rev-vdW-DF2 run on 1T-PtTe₂ finished: volume = 25.1 Å³ per atom [expt.: volume = 24.43 Å³/atom (diffraction)]
GGA-PBEsol run on Pt₅Yb [Cm], +2% biaxial strain in the (001) plane finished: volume = 17.2 Å³ per atom
PET-OMAD-S (machine-learned potential) run on Cs₃O₄F [I4/mmm], at 8 GPa finished: volume = 18.9 Å³ per atom
WC run on CdFe₂Si [P4/mmm] finished: volume = 12.7 Å³ per atom
MACE-MPA-0 (machine-learned potential) run on CoRhMnSi [F4̄3m] finished: volume = 12.4 Å³ per atom
PET-OMat-S (machine-learned potential) run on SnNiLuLi [F4̄3m] finished: volume = 16.8 Å³ per atom
r²SCAN run on Pt₃Fe [P4/mmm] finished: volume = 14.6 Å³ per atom [expt.: Pt3Fe (Pm-3m): volume = 14.42 Å³/atom (diffraction)]
r²SCAN run on NiPt₂Si [Fmmm] finished: volume = 13.3 Å³ per atom
SevenNet-0 (machine-learned potential) run on IrP [Pnma] (remark: doubtful: it relaxed to a cell whose proportions differ from the given one's by over 8%) finished: volume = 15.5 Å³ per atom
GGA-PBEsol run on Ti₂La₂O₅Se₂ [I4/mmm] finished: volume = 16.6 Å³ per atom
HSE06+D3 run on C₄Cl₃CoO₄Pb [R3] finished: volume = 21.4 Å³ per atom
r²SCAN run on Pb₂Sr₃Ba₃SbGe₃ [C2], -1% biaxial strain in the (010) plane finished: volume = 34.4 Å³ per atom